DFT results

* NaV3O6 (space group P-1): HSE06 hybrid DFT calculated smallest direct band-gap energy E_g,dir 1.70 eV
* Fr2CdBr2Cl2 (space group I4/mmm): HSE06 hybrid DFT calculated smallest direct band-gap energy E_g,dir 4.25 eV, calculated fundamental gap including spin–orbit effects 3.86 eV, calculated E_g^dir (with SOC) 4.02 eV
* C4H4N4O2 (space group Pccn): HSE06 hybrid DFT calculated smallest direct band-gap energy E_g,dir 3.48 eV, calculated fundamental gap including spin–orbit effects 3.29 eV
* Rb3TeO4F (space group P-43m): HSE06 hybrid DFT calculated smallest direct band-gap energy E_g,dir 5.10 eV, calculated fundamental gap including spin–orbit effects 5.08 eV, calculated E_g^dir (with SOC) 5.08 eV
* Rb2TlCd2Br7 (space group I4/mmm): HSE06 hybrid DFT calculated smallest direct band-gap energy E_g,dir 3.29 eV, calculated fundamental gap including spin–orbit effects 2.68 eV, calculated E_g^dir (with SOC) 3.13 eV
* KTlGa2I4 (space group P2/m): HSE06 hybrid DFT calculated smallest direct band-gap energy E_g,dir 2.38 eV, calculated fundamental gap including spin–orbit effects 2.13 eV, calculated E_g^dir (with SOC) 2.13 eV
* monoclinic Li6PS5I: HSE06 hybrid DFT calculated smallest direct band-gap energy E_g,dir 3.42 eV, calculated fundamental gap including spin–orbit effects 3.31 eV, calculated E_g^dir (with SOC) 3.31 eV; vs experiment: Li6PS5I (F-43m): band gap 3.91 eV (powder, UV-vis diffuse reflectance)
* Mg2CrO4 (space group C2/c): HSE06 hybrid DFT calculated smallest direct band-gap energy E_g,dir 2.52 eV
* C9H10N3O9Sm (space group P-1): HSE06 hybrid DFT (remark: 4f levels left out) calculated smallest direct band-gap energy E_g,dir 4.31 eV
* AcNF (space group C2/m): HSE06 hybrid DFT calculated smallest direct band-gap energy E_g,dir 1.60 eV, calculated fundamental gap including spin–orbit effects 1.57 eV, calculated E_g^dir (with SOC) 1.61 eV
* Ba2CuAlF9 (space group P21): HSE06 hybrid DFT calculated smallest direct band-gap energy E_g,dir 4.38 eV
* Zn2OS (space group I-42d): HSE06 hybrid DFT calculated smallest direct band-gap energy E_g,dir 2.56 eV, calculated fundamental gap including spin–orbit effects 2.56 eV; vs experiment: ZnO0.5S0.5 (alloy): band gap 2.6 eV (films by pulsed laser deposition and ALD)
* LiCaPaS4 (space group Imma): HSE06 hybrid DFT calculated smallest direct band-gap energy E_g,dir 2.82 eV, calculated fundamental gap including spin–orbit effects 2.66 eV, calculated E_g^dir (with SOC) 2.66 eV
* CaV(AsO4)2 (space group C2/m): HSE06 hybrid DFT calculated smallest direct band-gap energy E_g,dir 3.31 eV
* Ba2PuO5(OH) (space group P1): HSE06 hybrid DFT calculated smallest direct band-gap energy E_g,dir 3.21 eV
* KCOF3 (space group P21/c): r2SCAN meta-GGA calculated smallest direct band-gap energy E_g,dir 7.46 eV
* BaPb2HgF8 (space group Pmmm): r2SCAN meta-GGA calculated smallest direct band-gap energy E_g,dir 3.06 eV, calculated fundamental gap including spin–orbit effects 2.96 eV
* ScNbIr2Sb2 (space group Pmn21): HSE06 hybrid DFT calculated smallest direct band-gap energy E_g,dir 1.46 eV, calculated fundamental gap including spin–orbit effects 0.93 eV, calculated E_g^dir (with SOC) 1.38 eV
* C14H9CuN6S (space group P-1): HSE06 hybrid DFT calculated smallest direct band-gap energy E_g,dir 1.62 eV, calculated fundamental gap including spin–orbit effects 1.62 eV
* C13H10Ag3As2NO5 (space group P-1): HSE06 hybrid DFT calculated smallest direct band-gap energy E_g,dir 3.53 eV, calculated fundamental gap including spin–orbit effects 3.51 eV
* AgPdSbO4 (space group Imma): HSE06 hybrid DFT calculated smallest direct band-gap energy E_g,dir 1.60 eV, calculated fundamental gap including spin–orbit effects 1.59 eV, calculated E_g^dir (with SOC) 1.59 eV
* Ba2SrMoO6 (space group C2/m): HSE06 hybrid DFT calculated smallest direct band-gap energy E_g,dir 3.66 eV, calculated fundamental gap including spin–orbit effects 3.52 eV
* AgClF2 (space group P-1): HSE06 hybrid DFT calculated smallest direct band-gap energy E_g,dir 2.04 eV
* Tl2GdP2S7 (space group C2/m): HSE06 hybrid DFT calculated smallest direct band-gap energy E_g,dir 3.00 eV, calculated fundamental gap including spin–orbit effects 2.96 eV